| Formula | Symmetry | Case | Theory | Result | measured |
|---|---|---|---|---|---|
| Rh5Sn | R32, #155 | - | r²SCAN | volume 15 Å³ per atom | - |
| Ag2Ga2S3Te | C2, #5 | -1.5% biaxial strain parallel to (001) | DD-RSH-CAM | theoretical smallest direct gap 2.342 eV | - |
| SeO2 | Ama2, #40 | - | HSE06 | theoretical smallest direct gap 5.473 eV | - |
| AgAl2Te3I | Cm, #8 | - | OFR2 | theoretical band gap 1.4 eV | - |
| BaSrAu2 | P4/mmm, #123 | - | PBEsol | resistivity times mean free path, ρλ (in the basal plane) 13.13 10⁻¹⁶ Ω m²; resistivity times mean free path, ρλ (along c) 14.02 10⁻¹⁶ Ω m²; Poisson's ratio (Hill average) 0.316; longitudinal speed of sound in a polycrystal 2.686 km/s; transverse speed of sound in a polycrystal 1.392 km/s; elastic Debye temperature 152.3 K | - |
| InAlB2P4 | Pmm2, #25 | pressure: 7.5 GPa | HSE06 | theoretical smallest direct gap 0.955 eV | - |
| ZrHfO4 | I41/a, #88 | - | HSE06+BSE | refractive index at 589 nm with excitons 2.268 | - |
| CaH4O2Br2 | C2/m | - | r²SCAN | formation energy -1.5 eV per atom | - |
| HgCd4STe4 | R3m, #160 | in the HgZn4STe4 lattice | r2SCAN+D3(BJ) | theoretical smallest direct gap 0.327 eV | - |
| YCuIn5 | P4/mmm, #123 | - | r²SCAN | resistivity from phonons at 300 K (in the basal plane) 15.17 μΩ cm; resistivity from phonons at 300 K (along c) 18.29 μΩ cm; electron-phonon coupling constant λ 0.471; electrons' mean free path at 300 K 8.867 nm | - |
| CaRh2TlSi | I4mm, #107 | pressure: 5 GPa | HSE12s | volume 18 Å³ per atom | - |
| Cd3HgS2Se2 | R3m, #160 | - | r²SCAN | electron effective mass 0.08 electron masses | - |
| Ca2MgY | P4mm, #99 | - | r²SCAN | volume 35 Å³ per atom | - |
| Ta2WSi2 | P4/mbm, #127 | - | r2SCAN+SOC | volume 15 Å³ per atom | - |
| NbTa2Ge2Si4 | C222, #21 | - | r²SCAN | volume 15 Å³ per atom | - |
| TaSi2C3 | I-4m2, #119 | - | r²SCAN | density 6.490 g/cm³; mean distance to the nearest neighbour 1.936 Å; lattice constant a 3.175 Å; lattice constant c 13.86 Å; mean distance from the Ta site to its 4 nearest neighbours 2.072 Å | - |
| Pb2ZrTiO6 | Cm, #8 | -4.5% biaxial strain parallel to (010) | HISS | volume 13 Å³ per atom | - |
| MgGeZn3O5 | Imm2, #44 | in the MgCdZn3O5 lattice | HSE06 | theoretical band gap 0.8 eV | - |
| VMo2TaS8 | Pmm2, #25 | +1.5% [010]/[100] shear strain | r2SCAN+rVV10+SOC | theoretical band gap 0.0 eV | - |
| LaCO3F | P-62m, #189 | +3.6% [0001]/[11-20] shear strain | r²SCAN | mean distance to the nearest neighbour 1.654 Å; shortest distance from F to its first shell of neighbours 2.373 Å; longest distance from F to its first shell of neighbours 2.708 Å | - |
| InZn2 | R-3m, #166 | - | HSE12s | theoretical band gap 0.0 eV | - |
| Cd3HgS4 | P3m1, #156 | - | r²SCAN | volume 26 Å³ per atom | - |
| cuprostibite (Cu2Sb) | - | - | vdW-DF-cx | theoretical band gap 0.0 eV | band gap 0 eV (a metal, no gap) |
| Mg3Hf3NiPd5 | Cmm2 | at 8 GPa | HSE06 | volume 16 Å³ per atom | - |
| Lu2CrAuC | P4/mmm, #123 | pressure: 4 GPa | HSE06 | density of states within about 0.2 eV of the Fermi level 0.295 states/eV per atom; spin polarisation near the Fermi level 1.66 % | - |
| Nb11Cu | Immm, #71 | - | PBEsol | bulk modulus 179 GPa | - |
| NaPd3B | P6/mmm, #191 | - | LDA | theoretical band gap 0.0 eV | - |
| Hf4SiC2As | P-6m2, #187 | - | rev-vdW-DF2 | density of states within about 0.2 eV of the Fermi level 0.338 states/eV per atom | - |
| CdAlSbS | R3m, #160 | - | B1WC | theoretical band gap 1.0 eV | - |
| Al5N4Sb | I-4m2 | - | LDA | density of states within about 0.2 eV of the Fermi level 0.233 states/eV per atom | - |
| Mg5CdZn2O8 | P4/mmm, #123 | pressure: 2.5 GPa | HSE06 | theoretical smallest direct gap 4.340 eV | - |
| LuFCl2 | C2/c, #15 | - | DD-r2SCANH | theoretical band gap 8.0 eV | - |